{"compound": "NRu2", "space_group": "Pnnm", "method": "HSE06 hybrid DFT", "volume per atom [A^3/atom]": 11.2}
{"compound": "ordered Mg3Al0.5In0.5", "space_group": "P4/mmm", "method": "DFT-LDA", "calculated energy gap [eV]": 0.00}
{"compound": "Al3Cr", "space_group": "I4/mmm", "method": "r2SCAN+SOC", "remark": "not the ground state", "electronic DOS in a window of about ±0.2 eV centered on the Fermi energy [states/eV per atom]": 0.426, "highest spin moment of any atom [Bohr magnetons]": 2.493, "maximum absolute site-resolved orbital moment m_orb [Bohr magnetons]": 0.006}
{"compound": "NSnV3", "space_group": "Pm-3m", "method": "HSE06 hybrid DFT", "bulk elastic modulus [GPa]": 226}
{"compound": "m-hafnia", "system": "shear strain of +4.5% between the [100] and [010] directions", "method": "r2SCAN meta-GGA", "average distance from each atom to its closest neighbor [angstrom]": 2.066, "shortest O nearest-neighbour distance [angstrom]": 2.008, "d_max from O to its first coordination shell [angstrom]": 2.298}
{"compound": "CO2", "space_group": "P42/mnm", "method": "rVV10", "lowest zone-center optical phonon frequency (negative if imaginary) [1/cm]": 101.5}
{"compound": "Cu4ErIn", "space_group": "F-43m", "method": "SevenNet-0 (machine-learned potential)", "volume per atom [A^3/atom]": 15.6}
{"compound": "manganese aluminum germanide", "space_group": "Pnma", "method": "HSE06 hybrid DFT", "volume per atom [A^3/atom]": 12.7, "measured": "MnAlGe (P4/nmm): volume = 15.15 Å³/atom (diffraction)"}